{"formula": "La₆Sb₃Se₂S", "sg": "C2/m, #12", "xc": "HSE03", "average volume per atom [Å^3/atom]": 31.2}
{"formula": "ScMo2B6", "sg": "P6/mmm", "xc": "PET-OMat-S (machine-learned potential)", "average volume per atom [Å^3/atom]": 9.1}
{"formula": "Zr₂CO", "sg": "R-3m, #166", "xc": "PBEsol", "average volume per atom [Å^3/atom]": 12.3}
{"formula": "zinc blende MgSe", "case": "+2.4% (111) biaxial strain", "xc": "PET-OMAD-S (machine-learned potential)", "average volume per atom [Å^3/atom]": 26.8}
{"formula": "BeZn4S5", "sg": "I-4m2", "case": "+2.4% biaxial strain in the (001) plane", "xc": "PBEsol", "average volume per atom [Å^3/atom]": 18.5}
{"formula": "ordered ZnGe₀.₅Si₀.₅As₂", "sg": "I-4, #82", "xc": "mBEEF", "average volume per atom [Å^3/atom]": 22.1}
{"formula": "AgAsO3", "sg": "C2/m", "xc": "GAM", "average volume per atom [Å^3/atom]": 13.0, "observed": "AgAsO3 (Pca21): volume = 13.57 Å³/atom (diffraction)"}
{"formula": "ScZrRuRh", "sg": "P4mm, #99", "xc": "MACE-MPA-0 (machine-learned potential)", "average volume per atom [Å^3/atom]": 17.2}
{"formula": "GaAl₂NP₂", "sg": "Imm2, #44", "xc": "r²SCAN", "average volume per atom [Å^3/atom]": 16.8}
{"formula": "Pb₂CdSnTe₄", "sg": "R3m, #160", "case": "uniaxial strain ∥ [0001]: +2%", "xc": "LDA", "average volume per atom [Å^3/atom]": 30.4}
{"formula": "ordered Cd₀.₅Mg₀.₅S", "sg": "Pmn2₁, #31", "case": "uniaxial strain ∥ [001]: -1.2%", "xc": "r2SCAN+D3(BJ)-ATM", "average volume per atom [Å^3/atom]": 23.6}
{"formula": "SnPt₂Se₆", "sg": "P-3m1, #164", "case": "+1.5% (0001) biaxial strain", "xc": "r2SCAN+D3(BJ)", "average volume per atom [Å^3/atom]": 22.9}
{"formula": "ordered Zr₀.₅Ti₀.₅", "sg": "P-3m1, #164", "case": "periodic 4/4 multilayer", "xc": "PET-OMat-S (machine-learned potential)", "average volume per atom [Å^3/atom]": 20.4}
{"formula": "ScBiAs₂Se₄Te₂", "sg": "Cm, #8", "xc": "r2SCAN+D3(BJ)", "average volume per atom [Å^3/atom]": 27.0}
{"formula": "Ta3Nb5Pt2", "sg": "Amm2", "xc": "PET-MAD-S 1.6 (machine-learned potential)", "average volume per atom [Å^3/atom]": 17.5}
{"formula": "CuIn2PSe2", "sg": "I-4m2", "xc": "r2SCAN+D3(BJ)-ATM", "average volume per atom [Å^3/atom]": 24.7}
{"formula": "MgTe", "sg": "P42/mnm", "xc": "SCAN+rVV10", "average volume per atom [Å^3/atom]": 34.7, "observed": "MgTe (P63mc): volume = 33.00 Å³/atom (diffraction)"}
{"formula": "NaCl-type CdS", "xc": "SCAN+rVV10", "average volume per atom [Å^3/atom]": 20.1, "observed": "CdS (F-43m): volume = 24.81 Å³/atom (diffraction)"}
{"formula": "Ag₂PdS₂", "sg": "Cmc2₁, #36", "xc": "PBEsol", "average volume per atom [Å^3/atom]": 17.6}
{"formula": "MgLaMn₂Al", "sg": "F222, #22", "xc": "AM05", "average volume per atom [Å^3/atom]": 18.8}
{"formula": "Li2ZnCdIn2Se6", "sg": "P1", "xc": "r²SCAN", "average volume per atom [Å^3/atom]": 26.0}
{"formula": "Ag4TiTe4", "sg": "I-42m", "case": "-4.5% biaxial strain in the (110) plane", "xc": "GAM", "average volume per atom [Å^3/atom]": 31.2}
{"formula": "TiMo₅AlAg", "sg": "Pmm2, #25", "xc": "PET-MAD-S 1.6 (machine-learned potential)", "average volume per atom [Å^3/atom]": 15.5}
{"formula": "Ag₂ZnHfTe₄", "sg": "I-4, #82", "xc": "HSE06", "average volume per atom [Å^3/atom]": 32.5}
{"formula": "geikielite (MgTiO₃)", "sg": "R-3, #148", "case": "uniaxial strain ∥ [1-100]: -2.4%", "xc": "CHGNet 0.3.0 (machine-learned potential)", "average volume per atom [Å^3/atom]": 10.5, "observed": "unstrained MgTiO3 (R-3): volume = 10.25 Å³/atom (diffraction)"}
{"formula": "ordered Ba₀.₂₅Ca₀.₇₅Te", "sg": "Pm-3m, #221", "xc": "vdW-DF-cx", "average volume per atom [Å^3/atom]": 34.6}
{"formula": "ordered Cd₀.₅Mg₀.₅S₀.₅Te₀.₅", "sg": "Pmm2, #25", "xc": "PBEsol", "average volume per atom [Å^3/atom]": 28.3}
{"formula": "CaRh₃InGe", "sg": "P-6m2, #187", "xc": "N12", "average volume per atom [Å^3/atom]": 18.3}
{"formula": "Sr₂SnGaSi", "sg": "Pm, #6", "xc": "r2SCAN+SOC", "average volume per atom [Å^3/atom]": 27.8}
{"formula": "SrSiO3", "sg": "Pm-3m", "case": "at 5 GPa", "xc": "HSE06", "average volume per atom [Å^3/atom]": 9.5, "observed": "SrSiO3 (C2/c) at ambient pressure: volume = 14.87 Å³/atom (293 K, diffraction)"}
{"formula": "TaNb2W3", "sg": "P4/mmm", "xc": "HSE06", "average volume per atom [Å^3/atom]": 16.7}
{"formula": "ZrAg₅", "sg": "P4/mmm, #123", "xc": "HSE06", "average volume per atom [Å^3/atom]": 18.4}